DFT results

According to hybrid DFT (HSE06), La11ScGa20O48 (F222, orthorhombic) has a calculated band gap of 4.8 eV.
According to hybrid DFT (HSE06), ZnGaAsS (R3m, rhombohedral) has a calculated band gap of 1.8 eV.
Experiment gives As2Se3 (P21/c) a band gap of 1.8 eV. According to HSE06+D3, As2Se3 (P21/c, monoclinic) has a calculated band gap of 1.7 eV.
According to DFT-PBEsol, Nd2Ni12P7 (P-6, hexagonal) (remark: 4f levels left out) has a calculated band gap of 0.0 eV.
At the DD-RSH-CAM with spin-orbit coupling level, α-AgVO3 shows a calculated band gap of 4.4 eV.
In experiments on WB2 (P63/mmc), the band gap is 0 eV (metallic, no gap). At the DFT (r2SCAN) level, hP12-WB2 shows a calculated band gap of 0.0 eV.
At the hybrid DFT (HSE06) level, In2O(PO4) (P-1, triclinic) shows a calculated band gap of 3.5 eV.
According to G0W0 with spin-orbit coupling, Lu2ZrO5 (P1, triclinic) has a calculated band gap of 5.3 eV.
At the hybrid DFT (HSE06) level, CaZrO3 (R-3) shows a calculated band gap of 6.5 eV.
At the DD-RSH-CAM with spin-orbit coupling level, MgHgTe2 (R3m, rhombohedral) shows a calculated band gap of 1.1 eV.
At the hybrid DFT (HSE06) level, BaZn2(AsO4)2 (P21/c, monoclinic) shows a calculated band gap of 5.2 eV.
According to DFT (r2SCAN), PdCuH (P4/nmm, tetragonal) has a calculated band gap of 0.0 eV.
In the lab, Ca2CdAs2 (Cmc21) shows a band gap of 1.0 eV (UV/vis absorption). At the hybrid DFT (HSE06) level, Ca2CdAs2 (Cmc21) shows a calculated band gap of 1.6 eV.
According to hybrid DFT (HSE06), Tl3TaSe4 (I-43m, cubic) has a calculated band gap of 2.9 eV.
Experimentally, InGaS3 (P61) has a band gap of 2.73 eV (imaging spectroscopic ellipsometry). At the G0W0 with spin-orbit coupling level, InGaS3 (Cmc21, orthorhombic) shows a calculated band gap of 3.0 eV.
According to hybrid DFT (HSE06), Ti3O3N2 (Cmcm, orthorhombic) has a calculated band gap of 2.8 eV.
In the lab, Ga2O3 (C2/m) shows a band gap of 4.6 eV (beta, monoclinic, powder, 300 K, diffuse reflectance). At the evGW0 level, beta-Ga2O3 (C2/m, monoclinic) shows a calculated band gap of 5.1 eV.
According to hybrid DFT (HSE06), AgHgBr3 (P21/m, monoclinic) has a calculated band gap of 2.2 eV.
According to hybrid DFT (HSE06), LaSbOTe2 (P4/nmm, tetragonal) has a calculated band gap of 0.1 eV.
According to DD-r2SCANH with spin-orbit coupling, BaBiO(BO3) (Pnma, orthorhombic) has a calculated band gap of 5.8 eV.
According to hybrid DFT (HSE06), MgCdZn2S4 (I-4, tetragonal) has a calculated band gap of 3.3 eV.
At the DFT (r2SCAN) level, CoMoC2O4N2H8 (P21/c, monoclinic) shows a calculated band gap of 1.6 eV.
According to DFT (r2SCAN), LiZr16As15 (Im-3m, cubic) has a calculated band gap of 0.0 eV.
At the hybrid DFT (HSE06) level, La2Mg2GeO7 (P-421m, tetragonal) shows a calculated band gap of 5.3 eV.
According to DD-RSH-CAM with spin-orbit coupling, BaSn3S4 (Pm, monoclinic) has a calculated band gap of 1.3 eV.
At the HSE06 with spin-orbit coupling level, thorium brannerite (ThTi2O6) shows a calculated band gap of 4.6 eV.
At the r2SCAN+rVV10 level, RbCr3O8 (C2/m, monoclinic) shows a calculated band gap of 1.5 eV.
At the GW (G₀W₀@HSE06) level, Dy2Se3 (Pnma, orthorhombic) (start: HSE06) (remark: 4f levels left out) shows a calculated band gap of 1.3 eV.
At the PBE0 level, Mn16TiSi15O48 (P1, triclinic) shows a calculated band gap of 5.0 eV.
At the HSEsol level, Cu8CdBe15Ga8Te32 (P-4, tetragonal) shows a calculated band gap of 1.6 eV.
At the rev-vdW-DF2 level, NdRhCl (P-3m1, trigonal) (nonmagnetic calculation) (remark: 4f levels left out) shows a calculated band gap of 0.0 eV.
According to hybrid DFT (HSE06), BaSiP2 (C2/c, monoclinic) has a calculated band gap of 1.5 eV.